First-principles data

r2SCAN run on Co2Cu5Ni5 in C2/m, +0.75% biaxial strain in the (001) plane finished: degree of spin polarisation around EF = -60.21 %, largest on-site spin moment = 2.045 μ_B, strain-induced change in total energy = 0.778 meV per atom, average of the two in-plane principal stresses (tension taken as positive) = 1.476 GPa
SevenNet-l3i5 (machine-learned potential) run on triclinic BiIn2Cu2Co2Sb in P1, #1, P1 order with 50% unlike pairs finished: E_f = 0.1 eV per atom
r2SCAN+SOC run on Mo2AuSe4 in Fd-3m, on the lattice of Cr2AuSe4 finished: total magnetic moment per atom = 0.7 μB/atom
MS1 run on Fe5Ge in P4/mmm finished: atomic volume = 12 A^3/atom
MS-PBEl run on monoclinic Al3InN3As in Cm, #8 finished: atomic volume = 17 A^3/atom
HSE06 run on orthorhombic CdMg3Te4 (cadmium magnesium telluride) in Pmm2, #25 finished: calculated band gap = 2.7 eV; vs experiment: CdMg3Te4 (alloy, F-43m): band gap 2.8 eV (film)
PBEsol+DMFT run on trigonal Zr3V2S3Se7 in P3m1, #156 finished: long-time d-shell moment in the paramagnet (maximum over sites) = 1.252 μ_B, largest instantaneous d-shell moment m_inst = 2.023 μ_B, m*/m_band = 2.110
r2SCAN+rVV10 run on PdSBr in C2/m, +3% biaxial strain in the (001) plane finished: atomic volume = 24 A^3/atom
r2SCAN run on trigonal Co2AlGa2 intermetallic in P-3m1, #164 finished: DOS within ~0.2 eV of EF = 0.771 states/eV per atom, Hill-averaged shear modulus GH = 80.30 GPa, Hill-averaged Young's modulus = 205.4 GPa, single-crystal elastic constant C11 = 262.7 GPa, single-crystal elastic constant C12 = 106.5 GPa, single-crystal elastic constant C13 = 77.17 GPa
SevenNet-l3i5 (machine-learned potential) run on rhombohedral NaCdF3 (sodium cadmium fluoride) in R3c, #161, -1% uniaxial strain along [11-20] finished: strain-induced change in total energy = 0.244 meV per atom, σ (uniaxial, tension positive) = -0.518 GPa
r2SCAN run on trigonal Cs2ReF6 (cesium hexafluororhenate(IV)) in P-3m1, #164 finished: atomic volume = 19 A^3/atom
HSE06+D3(BJ) run on rhombohedral Sc3InTe6 (scandium indium telluride) in R3m, #160 finished: calculated band gap = 0.7 eV